{"formula": "CoCu2O2S2Sr2", "sg": "I4/mmm", "xc": "DFT-PBEsol", "unit-cell edge length a [angstrom]": 3.792, "lattice constant c [angstrom]": 18.65, "calculated density [g/cm^3]": 5.663, "mean nearest-neighbor separation [angstrom]": 2.258, "experimental value": "a = 3.991, c = 17.716 Å (diffraction)"}
{"formula": "L12 MnPt3", "sg": "Pm-3m", "xc": "DFT-r2SCAN", "unit-cell edge length a [angstrom]": 3.909, "calculated density [g/cm^3]": 17.79, "mean nearest-neighbor separation [angstrom]": 2.764, "minimum first-shell distance around Mn [angstrom]": 2.764, "d_max from Mn to its first coordination shell [angstrom]": 2.764, "experimental value": "a = 3.897 Å (diffraction)"}